Calculated properties

## B1 magnesia
PBEsol results
volume: 9 Å³ per atom
experiment: volume = 9.35 Å³/atom (300 K, diffraction)

## GeSi₅N₈ (space group Pm), point defect V_{Si}⁰ (site 4 of 5), relative to the pure elements, supercell of 28 atoms
r2SCAN results
remark: doubtful: it includes the strain energy of another functional's geometry
formation energy: 11.9 eV

## lithium aluminum disulfide (LiAlS₂) (space group R3m)
PBE results
elastic constant C33: 53.18 GPa
elastic constant C44: 12.86 GPa

## SrAuSi₃ (space group I4mm)
r2SCAN results
density of states within about 0.4 eV of the Fermi level: 0.250 states/eV per atom

## Bi₅SbTe₆ (space group P3m1), point defect V_{Te}⁰ (site 6 of 6), 36-atom supercell
PBE+D3(BJ) results
mean outward shift of the defect site's first shell of neighbours: -0.154 Å
largest shift of a host atom: 0.305 Å

## Zr₃WO₈ (space group P4̄m2)
r²SCAN+D3(BJ) results
volume: 11 Å³ per atom

## Hf₂Zr₂CN₃ (space group R3m)
r2SCAN results
density of states within about 0.2 eV of the Fermi level: 0.276 states/eV per atom

## BiSbSeTe₂, point defect As_{Te} (site 2 of 4) in a sheet, 1/8 substitution
PBE results
lattice constant a: 4.245 Å
lattice constant b: 7.382 Å
height between the outermost atoms: 7.441 Å
mean distance from the doped site to its 6 nearest neighbours: 3.044 Å
change in area per atom: -1.139 %